Simulation summary

## orthorhombic BeAl$_{2}$SnAs$_{4}$ in Pmn2$_{1}$, no. 31
r²SCAN+rVV10 results
magnetic moment per atom: 0.00 μ_B/atom

## triclinic KMn$_{8}$O$_{16}$ in P1, no. 1
r²SCAN+U results
cell volume per atom: 11.1 Å3/atom

## monoclinic Zn$_{2}$Al$_{2}$Se$_{5}$ in P2$_{1}$, no. 4
HSE06 hybrid DFT results
theoretical band-gap energy: 2.94 eV

## tetragonal KPtGa$_{6}$(001) in P4/nmm, no. 129
r2SCAN meta-GGA results
E$_{surf}$: 0.70 J m-2

## hexagonal In$_{9}$Se$_{8}$ in P$\bar{6}$m2, no. 187
r²SCAN+rVV10 results
bulk modulus B$_{0}$: 17 GPa

## trigonal CdSb$_{2}$O$_{6}$ in P321, no. 150
r²SCAN+rVV10 for the defects, against the other code's G0W0 band edges results
p-type Fermi-level pinning energy relative to the G₀W₀ valence band maximum: 2.23 eV
n-type dopability limit E$_{C}$ − E$_{F}$ (E$_{C}$ from one-shot GW): -1.42 eV

## Ba3HfO5 in P4/mmm
G0W0@r²SCAN (with r²SCAN's spin-orbit coupling added) results
minimum vertical band gap from one-shot GW with spin-orbit coupling: 4.52 eV
theoretical energy difference between the lowest direct and fundamental quasiparticle gaps (G₀W₀ including spin–orbit coupling): 0.02 eV

## Y2NbVO8 in I-4
r2SCAN meta-GGA results
cell volume per atom: 12.1 Å3/atom

## hexagonal Cu$_{5}$Zr$_{12}$N$_{18}$ in P$\bar{6}$2m, no. 189
r2SCAN meta-GGA results
formation energy from the elements: -1.35 eV per atom

## Ca2La2AlSi3 in Imm2
GGA-PBEsol results
theoretical band-gap energy: 0.00 eV

## Ta4SeS in P4mm
r²SCAN+rVV10 results
cell volume per atom: 17.9 Å3/atom

## monoclinic Na$_{2}$Ti$_{5}$O$_{10}$ in P2/m, no. 10
r2SCAN meta-GGA results
max. atomic moment: 0.32 μB
μ_0M_s: 0.00 T
abs(P(E$_{F}$)): 0.00 %
energy gain of the FM state over the most stable alternative spin configuration: -10 meV per magnetic atom

## monoclinic Sc$_{2}$CoRhGe$_{2}$ in P2$_{1}$/m, no. 11
r2SCAN meta-GGA results
cell volume per atom: 16.0 Å3/atom

## rhombohedral ordered In$_{0.5}$Al$_{0.5}$GeSe in R3m, no. 160
HSE06 hybrid DFT results
theoretical band-gap energy: 1.30 eV

## InMoO4(OH) in P-1, (100) surface
HSE06, as a correction to r²SCAN+rVV10 results
ionization energy (HSE06): 10.16 eV
hybrid-functional (HSE06) electron affinity at the most stable facet: 5.24 eV

## orthorhombic HgZnBeTe$_{3}$ in C222$_{1}$, no. 20
r²SCAN+rVV10 results
calculated density: 6.53 g/cm^3
formation energy ΔE$_{cp}$ relative to the most competing phases: 13 meV per atom
atomisation energy per atom: 2.68 eV per atom

## tetragonal SrLaAlTiO$_{6}$ in P4bm, no. 100
r2SCAN meta-GGA results
bulk modulus B$_{0}$: 195 GPa

## antiperovskite La$_{3}$AlC
r²SCAN+rVV10 results
shear modulus: 37 GPa
Young modulus: 92 GPa

## tetragonal ZnAu$_{2}$SiTe$_{4}$ in I$\bar{4}$, no. 82
HSE06 hybrid DFT results
formation energy from the elements: -0.21 eV per atom

## GdIr2Si2 in I4/mmm
r2SCAN meta-GGA results
bulk modulus B$_{0}$: 184 GPa

## trigonal LiAgGa$_{2}$O$_{4}$(01$\bar{1}$2) in P$\bar{3}$m1, no. 164
r2SCAN meta-GGA results
ionization potential: 5.42 eV

## triclinic LiMn$_{11}$Ge$_{11}$O$_{33}$(CO$_{3}$) in P1, no. 1
HSE06 hybrid DFT results
cell volume per atom: 12.2 Å3/atom

## monoclinic tripotassium hexafluorocuprate in P2$_{1}$/c, no. 14
r2SCAN meta-GGA results
cell volume per atom: 16.0 Å3/atom

## trigonal Ir$_{2}$Cu$_{3}$(0001) in P$\bar{3}$m1, no. 164, slab: large
r2SCAN meta-GGA results
E$_{ads}$(O) from r2SCAN: 0.30 eV
*CO adsorption energy ΔE from r2SCAN: -1.04 eV
r2SCAN adsorption energy of O relative to that of CO: 1.34 eV

## rhombohedral K$_{3}$Ir$_{9}$In$_{3}$Sn$_{8}$ in R$\bar{3}$m, no. 166
r²SCAN+rVV10 results
formation energy from the elements: -0.20 eV per atom

## CaSi4O9 in P-1
r2SCAN meta-GGA results
magnetic moment per atom: 0.00 μ_B/atom

## hexagonal ErNb$_{4}$Se$_{8}$ in P6$_{3}$/mmc, no. 194
r²SCAN+rVV10 results
shear modulus: 46 GPa
Young modulus: 113 GPa

## rhombohedral indium mononitride in R3m, no. 160
r²SCAN+rVV10 results
formation energy from the elements: -0.14 eV per atom
experiment: InN (P63mc): formation enthalpy = -4.2 kcal/mol (298 K)

## cubic TbCu4Cd intermetallic in #216
r2SCAN meta-GGA results
calculated density: 9.54 g/cm^3
formation energy ΔE$_{cp}$ relative to the most competing phases: -50 meV per atom
D(E$_{F}$): 0.43 per eV per atom

## triclinic Tl$_{2}$Sr$_{11}$Zn$_{23}$O$_{36}$ in P1, no. 1
HSE06 hybrid DFT results
formation energy from the elements: -1.79 eV per atom

## β-trisilicon tetranitride
r2SCAN meta-GGA results
cell volume per atom: 10.4 Å3/atom
experiment: volume = 10.40 Å³/atom (295 K, diffraction)

## trigonal AgTaTeO$_{6}$ in P312, no. 149
r2SCAN meta-GGA results
formation energy from the elements: -1.64 eV per atom